Benchmark for CH2ClI (Pna21)

### Volume
| source | value | notes |
|---|---|---|
| HSE06+D3(BJ) | 19.47 Å³/atom | calculated |
| r²SCAN+rVV10 | 19.32 Å³/atom | calculated |
| PET-MAD-S 1.6+D3(BJ) (machine-learned potential) | 19.77 Å³/atom | calculated |
| PET-OMat-S+D3(BJ) (machine-learned potential) | 19.31 Å³/atom | calculated |
| HSE06+D3 | 21.2 Å³/atom | calculated |
| r²SCAN+D3(BJ) | 19.79 Å³/atom | calculated |
| rVV10 | 19.2 Å³/atom | calculated |
| lab | 20.71 Å³/atom | 180 K, diffraction |